- Mg3HgTe4 [P-43m], at 4 GPa: HSE06 softest optical mode frequency at q = 0 (negative if unstable) 21.88 cm-1
- spinel Ga₂MgO₄: HSE06 theoretical electronic band gap 5.15 eV
- ZnIr₃ [Cmmm]: HSE06 (remark: without LO-TO splitting) highest Γ-point phonon frequency 218 cm-1
- wurtzite AlN [P6₃mc], uniaxial strain ε = -1% along [0001]: r2SCAN mean strain normal to the load axis 0.200 %
- V₂CaO₅ [Pmmn]: SOGGA (remark: doubtful: it includes the strain energy of another functional's geometry) formation enthalpy -2.62 eV/atom
- γ′-AlNi₃, +1.6% isotropic strain within the (001) plane: r²SCAN+rVV10 electronic density of states near the Fermi level (within about 0.2 eV) 0.561 states/eV per atom, ⟨vF⟩ 3.110 10⁵ m/s, spin polarization P close to the Fermi level -62.16 %, maximum atom-resolved spin moment 0.366 μB, strain energy per atom 3.912 meV/atom, average in-plane normal stress (+ tensile, − compressive) 3.429 GPa; vs experimental value: unstrained AlNi3 (cubic Cu3Au type (L1_2), Pm-3m): ordered moment 0.075 μB (for Ni, magnetisation)
- Rb2HOBr [P21/m]: r²SCAN+D3(BJ)-ATM mean clamped-ion dielectric constant 2.439, mean long-wavelength refractive index 1.562
- β-GaN, at 6 GPa: Tersoff (force field) average volume per atom 11.1 Å³ per atom; vs experimental value: GaN (P63mc) at ambient pressure: volume 11.52 Å³/atom (diffraction)